rigid-ion Morse (force field) run on Ba3Zr2SnO9 in P4/mmm finished: VRH shear modulus G = 101.0 GPa, Hill Young's modulus E_H = 253.2 GPa, elastic stiffness coefficient c11 = 342.9 GPa, elastic stiffness coefficient c12 = 86.67 GPa, elastic stiffness coefficient c13 = 87.99 GPa, elastic stiffness coefficient c33 = 333.6 GPa
PBEsol run on alpha-cristobalite SiO2 in P41212, (001) biaxial strain, ε = +0.75% finished: energy difference ΔE with respect to the unstrained lattice = -0.039 meV/atom, mean in-plane normal stress in the tension-positive convention = 0.393 GPa
PBEsol run on TaNbAl6 in P4/mmm finished: density ρ = 5.791 g cm⁻³, mean nearest-neighbour (NN) spacing = 2.801 Å, lattice parameter along the a axis = 3.968 Å, c = 7.934 Å, average nearest-neighbor distance at the 12-coordinate Al site = 2.806 Å
LDA run on Ta3N5 in Imm2, -1.5% biaxial strain in the (001) plane finished: m_h* (harmonic average over directions) = 0.433 m_0, energy difference ΔE with respect to the unstrained lattice = 9.524 meV/atom, mean in-plane normal stress in the tension-positive convention = -9.059 GPa
PBE run on Al3AsSb2 in P3m1, -1.5% uniaxial deformation along [11-20] finished: V/N = 27.7 Å³ per atom
HSE06 run on In2Ga2S3Te, sheet finished: computed lowest direct band-gap energy E_dir = 1.951 eV
PBE+D3(BJ) run on ReSSe in R3m finished: enthalpy of formation = -0.27 eV atom⁻¹
MACE-MPA-0+D3(BJ) (machine-learned potential) run on LaLuAl2O6 in R32, +1% uniaxial deformation along [0001] finished: energy difference ΔE with respect to the unstrained lattice = 1.118 meV/atom, uniaxial normal stress (compression negative) = 3.408 GPa
LDA run on In3GaSb4 in P-43m (remark: doubtful) finished: min. optical phonon freq. at Γ (imag. as negative) = 38.96 cm⁻¹
PBE run on Au2PbS3 in Cc, -0.5% uniaxial strain along [010] finished: computed energy band gap = 0.33 eV
PBEsol run on CdMnSSe in R3m, (0001) biaxial strain, ε = +1% finished: lattice parameter along the a axis = 3.815 Å, c = 18.54 Å, density ρ = 5.935 g cm⁻³, mean nearest-neighbour (NN) spacing = 2.639 Å, smallest first-neighbour distance of sulfur = 2.577 Å, longest center-to-vertex distance in the S coordination polyhedron = 2.727 Å
SevenNet-0 (machine-learned potential) run on NaScF4 in R-3m (remark: without LO-TO splitting) finished: highest optical phonon frequency at Γ = 455 cm⁻¹
PBEsol run on Hf2ZrNbO8 in Pmm2, +2.4% uniaxial deformation along [001] finished: V/N = 10.9 Å³ per atom
r²SCAN run on Ni2Ge in P63/mmc, at 1.5 GPa finished: lattice parameter along the a axis = 3.972 Å, c = 5.019 Å, density ρ = 9.204 g cm⁻³, mean nearest-neighbour (NN) spacing = 2.365 Å, smallest first-neighbour distance of nickel = 2.293 Å, longest center-to-vertex distance in the Ni coordination polyhedron = 2.614 Å [experimental value: Ni2Ge (B8_1, P63/mmc) at ambient pressure: a = 3.934, c = 5.056 Å]
PBE run on Cd5S3Se2 in Cm, (001) biaxial strain, ε = +3% finished: m_h* (harmonic average over directions) = 0.212 m_0, energy difference ΔE with respect to the unstrained lattice = 8.810 meV/atom, mean in-plane normal stress in the tension-positive convention = 1.697 GPa
PBEsol run on Fe5Co4Pd in P4/m finished: V/N = 11.4 Å³ per atom
PBE+U run on Eu2RuRhGe2 in Pmc21 finished: V/N = 20.5 Å³ per atom
PBEsol run on ScTi6Mo in P-6m2 finished: electronic DOS in a window of about ±0.2 eV centered on the Fermi energy = 1.334 states/eV per atom
PBE run on ZnAl2S2Se2 in Cmm2 (remark: doubtful) finished: m_h* (harmonic average over directions) = 0.690 m_0
SevenNet-l3i5 (machine-learned potential) run on HfGeO4 in Cmmm finished: incompressibility = 210 GPa [experimental value: HfGeO4 (I41/a): bulk modulus = 242 GPa (high-pressure angle-dispersive powder X-ray diffraction)]
PBE run on BaSrZr2O6 in Amm2, Amm2 starting geometry finished: computed lowest direct band-gap energy E_dir = 3.522 eV
r²SCAN run on NbCo6Ge4Si2 in P-6m2 finished: electronic DOS in a window of about ±0.4 eV centered on the Fermi energy = 0.589 states/eV per atom
PBE run on TiSiO4 in Pmma, (001) biaxial strain, ε = +1.5% finished: longest center-to-vertex distance in the Si coordination polyhedron = 1.639 Å, lattice strain Δd/d_0 of the (001) planes = -2.186 %
PET-OMAD-S (machine-learned potential) run on LiH in Fm-3m, -1.6% uniaxial deformation along [111] finished: V/N = 7.7 Å³ per atom [experimental value: unstrained LiH (Fm-3m): volume = 8.16 Å³/atom (diffraction)]
r²SCAN run on Pb2BiTaO6 in P4/mmm finished: electronic DOS in a window of about ±0.2 eV centered on the Fermi energy = 0.161 states/eV per atom
PBE+D3(BJ) run on In3GaSe3S in P3m1, (0001) biaxial strain, ε = +1% finished: lattice parameter along the a axis = 3.959 Å, c = 16.32 Å, density ρ = 5.121 g cm⁻³, mean nearest-neighbour (NN) spacing = 2.591 Å, smallest first-neighbour distance of sulfur = 2.552 Å, longest center-to-vertex distance in the S coordination polyhedron = 2.552 Å
PBEsol run on schreibersite (Fe3P), uniaxially strained by +1% along [001], zero transverse strain finished: magnetic moment per atom = 1.32 μ_B/atom [experimental value: unstrained Fe3P (I-4): saturation moment per atom = 1.44 μB (saturation, extrapolated)]
MACE-MPA-0 (machine-learned potential) run on MgB2HfO6 in R-3 finished: VRH shear modulus G = 77.57 GPa, Hill Young's modulus E_H = 194.8 GPa, elastic stiffness coefficient c11 = 307.7 GPa, elastic stiffness coefficient c12 = 95.97 GPa, elastic stiffness coefficient c13 = 64.27 GPa, elastic stiffness coefficient c33 = 180.1 GPa
PBE run on InAlAsSb in Pmm2, (001) biaxial strain, ε = +1% finished: energy difference ΔE with respect to the unstrained lattice = 1.171 meV/atom, mean in-plane normal stress in the tension-positive convention = 0.729 GPa
PBE run on cubic perovskite SrSnO3 finished: V/N = 13.9 Å³ per atom [experimental value: SrSnO3 (Pnma): volume = 13.13 Å³/atom (diffraction)]
PBEsol run on NbCrAlC in P-6m2, (11-20) biaxial strain, ε = +1.6% finished: electronic DOS in a window of about ±0.2 eV centered on the Fermi energy = 0.687 states/eV per atom, energy difference ΔE with respect to the unstrained lattice = 7.486 meV/atom, mean in-plane normal stress in the tension-positive convention = 6.030 GPa
PBE run on rutile TiO2 in P42/mnm, shear strain of +1.5% between the [001] and [100] directions (remark: doubtful) finished: conduction-band effective mass = 0.87 m_0 [experimental value: unstrained TiO2 (anatase, I41/amd): electron mass = 1 m_e (approximate)]